Computed values

Compound	Space group	System	Theory	Result	experimental value
Sc2PCl3	P4/mmm	-1.5% uniaxial strain along [110]	PBEsol	lattice constant a 5.133 Å; lattice constant c 4.939 Å; density 2.901 g/cm³; mean distance to the nearest neighbour 2.502 Å; shortest distance from Cl to its first shell of neighbours 2.470 Å; longest distance from Cl to its first shell of neighbours 2.566 Å	-
β-TeO3	-	-	PBEsol	lattice constant a 4.965 Å; lattice constant c 13.14 Å; density 6.237 g/cm³; mean distance to the nearest neighbour 1.935 Å; shortest distance from Te to its first shell of neighbours 1.935 Å; longest distance from Te to its first shell of neighbours 1.935 Å	a = 4.9, c = 13.02 Å (powder X-ray diffraction), density = 5.07 g/cm³
Co-Ag-Cu compound CoAg2Cu	R3m	-2% uniaxial strain along [0001]	PBE	lattice constant a 2.770 Å; lattice constant c 26.45 Å; density 9.581 g/cm³; mean distance to the nearest neighbour 2.616 Å; shortest distance from Cu to its first shell of neighbours 2.500 Å; longest distance from Cu to its first shell of neighbours 2.770 Å	-
LaBO3	Pnma	-	PBEsol	lattice constant a 5.802 Å; lattice constant b 5.084 Å; lattice constant c 8.213 Å; density 5.420 g/cm³; mean distance to the nearest neighbour 1.585 Å; shortest distance from B to its first shell of neighbours 1.373 Å	a = 5.88, b = 5.13, c = 8.3 Å (diffraction, on the paper's own axes); LaBO3 (high-temperature monoclinic, P21/m): density = 5.12 g/cm³ (X-ray density)
Sc5Mn2B7	Cmmm	-	PBE	lattice constant a 7.885 Å; lattice constant b 14.17 Å; lattice constant c 3.266 Å	-
ThSbTe	P4/nmm	+1.5% biaxial strain in the (001) plane	r2SCAN	lattice constant a 4.517 Å; lattice constant c 9.062 Å; density 8.648 g/cm³; mean distance to the nearest neighbour 3.270 Å; shortest distance from Te to its first shell of neighbours 3.336 Å; longest distance from Te to its first shell of neighbours 3.338 Å	-
Li2TaNbO6 (lithium tantalum niobium oxide)	R-3	at 12 GPa	PBE	lattice constant a 5.070 Å; lattice constant c 13.61 Å; density 6.310 g/cm³; mean distance to the nearest neighbour 1.921 Å; shortest distance from Li to its first shell of neighbours 1.908 Å; longest distance from Li to its first shell of neighbours 1.908 Å	-
Mg10GeBi	C2	at 3 GPa	PBE	lattice constant a 10.75 Å; lattice constant b 5.370 Å; lattice constant c 9.364 Å; density 3.384 g/cm³; mean distance to the nearest neighbour 3.025 Å; shortest distance from Ge to its first shell of neighbours 2.997 Å	-